Simulation summary

Crystal	Symmetry	System	lab value	Method	Remark	Result
Ca3NiMnO6	R-3c	-	-	PBEsol+U	not the ground state	magnetization M 0.45 μB/atom
CrGaSe3	Cmc2_1	-	-	HSE06	-	magnetization M 0.60 μB/atom
ordered Zr0.375Ti0.625N	R-3m	-	-	r2SCAN+SOC	-	DOS within ~0.4 eV of EF 0.387 states/eV per atom
ordered PbSnS0.5Se1.5	P4mm	-	-	PBEsol	-	modulus of rigidity (Hill average) 29.72 GPa; Hill-averaged Young's modulus 74.70 GPa; elastic constant C11 96.73 GPa; elastic constant C12 59.47 GPa; elastic constant C13 8.25 GPa; elastic constant C33 117.6 GPa
matlockite-type BaFI	-	(100) surface plane, 9.2-Å-thick slab	-	PBEsol+D3	-	electron affinity χ 0.74 eV
Sr2Cu2HfSe5	C2/m	(010) surface plane, 8.0-Å-thick slab	-	r²SCAN	-	VBM depth below vacuum 4.70 eV
MnBiO4	I4_1/amd	(110) surface plane, 5.1-Å-thick slab	-	HSE06	-	electron affinity χ 5.19 eV
RhPd8	I4/mmm	-	-	PBEsol	-	frequency of the lowest Γ-point optical mode (negative values denote imaginary frequencies) 124.9 cm^-1
Rb3AuSn4	Pmmn	(100) surface plane, 14.1-Å-thick slab	-	HSE06	-	VBM depth below vacuum 3.29 eV
MgZn4S4Se	Imm2	(100) surface, 3.9 Å film	-	BEEF-vdW	doubtful: it includes the strain energy of another functional's geometry	surface formation energy 0.39 J/m^2
CaV2O6	C2/m	Cr substituting for V, 25% Cr	-	HSE06	doubtful	calculated maximum gap around the Fermi energy 3.226 eV
stannite-type Cu2HgGeS4	-	calcium dopant on a mercury site (CaHg), 1 out of 4	-	PBEsol	-	substitution energy -3.29 eV
Zr2Co12P7	P-6	-	-	r²SCAN	-	DOS within ~0.4 eV of EF 0.420 states/eV per atom; highest spin magnetic moment among all atomic sites 1.271 Bohr magnetons
MgLaSc2Pd4	R-3m	-	-	r2SCAN+SOC	-	DOS within ~0.4 eV of EF 0.612 states/eV per atom
Ca2Fe2Ge2N	C2/m	(010) surface, 9.8 Å film	-	r2SCAN+rVV10	-	DOS within ~0.2 eV of EF 0.629 states/eV per atom
B11 TiAu	P4/nmm	(100) surface, 9.9 Å film	-	MS-B86bl	-	work function Φ 3.59 eV
SnSi4C2Ge3	Cm	neutral C interstitial, 30-atom cell	-	HSE12s	-	DOS within ~0.4 eV of EF 0.106 states/eV per atom
Zn2VO4	C2/m	(100) surface plane, 5.1-Å-thick slab	-	PBEsol	-	surface formation energy 0.61 J/m^2
WSSe	Pnma	-	WSSe (P3m1): optical gap 1.84 eV (film, 1 layer, photoluminescence band centre)	LDA	-	calculated maximum gap around the Fermi energy 0.946 eV; calculated HOMO-LUMO gap 0.946 eV
TbOCl	P4/nmm	(100) surface, 5.8 Å film	-	HSE06	-	highest spin magnetic moment among all atomic sites 5.892 Bohr magnetons
SrAu2Zn2	I4/mmm	(100) surface plane, 8.4-Å-thick slab	-	r²SCAN	-	average nearest-neighbor distance 2.725 Å; geometric slab thickness excluding atomic radii 6.279 Å; minimum interatomic distance 2.585 Å
Ti2ZrMoTe8	P2/m	atomically thin sheet, number of layers: 2	-	HSE06	not the ground state	DOS within ~0.2 eV of EF 0.216 states/eV per atom; highest spin magnetic moment among all atomic sites 2.123 Bohr magnetons
ordered In0.2Al0.8As0.6Sb0.4	Cm	(010) surface plane, 8.4-Å-thick slab	-	MS-B86bl	-	calculated minimum direct energy gap 1.416 eV
YBO2Se	Cmc21	-	-	HSE06	-	mean atomic volume 19.4 Å³/atom